First-principles data

Compound	Space group	Functional	Remark	Result	measured
1T-vanadium diselenide	-	SCAN	-	ΔH$_{f}$ -0.79 eV/atom	-
BiMn$_{2}$O$_{5}$	Pbam, No. 55	r²SCAN+rVV10	in its own antiferromagnetic order	net magnetic moment μ 0.00 μB/atom	-
alpha-germanium telluride	R3m, No. 160	optB86b-vdW	-	ΔH$_{f}$ -0.10 eV/atom	formation enthalpy -49.6 kJ/mol, or -0.257 eV per atom (at 298 K)
orpiment (arsenic trisulfide)	-	r²SCAN+rVV10	-	ΔH$_{f}$ -0.17 eV/atom	formation enthalpy -96.2 kJ/mol, or -0.199 eV/atom (orpiment, 298.15 K)